First-principles data

Crystal; Space group; System; expt.; Method; Remark; Result
BiBr4Tl; #65; -; -; PBEsol; -; hole effective mass mh* harmonically averaged over directions 0.504 m0
nickel phosphorus trisulfide; #12; +1.5% biaxial strain parallel to (001), zero out-of-plane strain; "unstrained NiPS3 (monoclinic layered honeycomb, C2/m): ordered moment 1.05 μB (for Ni, quoted from earlier experiment); unstrained NiPS3 (monoclinic, C2/m): band gap 1.6 eV (approximate)"; r2SCAN0; -; "theoretical Eg (direct) 4.224 eV; largest local spin magnetic moment μ_spin 1.653 Bohr magnetons"
AlAs3In3Sb; #156; -; -; PBEsol; -; lowest zone-center optical phonon frequency (negative if imaginary) 29.10 cm⁻¹
TaTiSiGe; Pm; -; -; LDA; -; mean bond length between the Ta site and its 7 nearest neighbours 2.638 Å
copper aluminum oxide; #156; -; CuAlO2 (R-3m): volume 10.04 Å³/atom (diffraction); PBEsol; -; average volume per atom 10.9 Å^3/atom
Se4SnV; #156; -; -; PBE+D3(BJ); -; average volume per atom 22.6 Å^3/atom
GeHf; #216; -; -; PET-OMAD-S (machine-learned potential); without LO-TO splitting; top zone-centre optical mode 210 cm⁻¹
MoNb3Se8; #25; -3% biaxial strain parallel to (010); -; rev-vdW-DF2; -; average volume per atom 20.7 Å^3/atom
MoReSe8Ta2; #156; -; -; PBE+D3(BJ); -; magnetic moment per atom 0.04 μB per atom
MoSb; #187; -; -; PBE; -; "mean ρ0 × λ over crystal directions 15.08 10⁻¹⁶ Ω m²; in-plane ρ0 × λ (⊥ c) 15.47 10⁻¹⁶ Ω m²; ρλ figure of merit for c-axis transport 14.36 10⁻¹⁶ Ω m²; Hill-averaged Poisson ratio 0.278; longitudinal wave velocity of the polycrystalline aggregate 5.138 km/s; vt (polycrystal) 2.848 km/s"
Ti2Ag; I4/mmm; -; formation enthalpy -6.901 kJ/mol (powder, direct synthesis calorimetry); PBEsol; -; E_form -0.08 eV atom⁻¹
Br3ClCr2I2; -; 2D sheet, both in-plane lattice constants changed by +0.5%; -; SCAN; -; largest local spin magnetic moment μ_spin 3.024 Bohr magnetons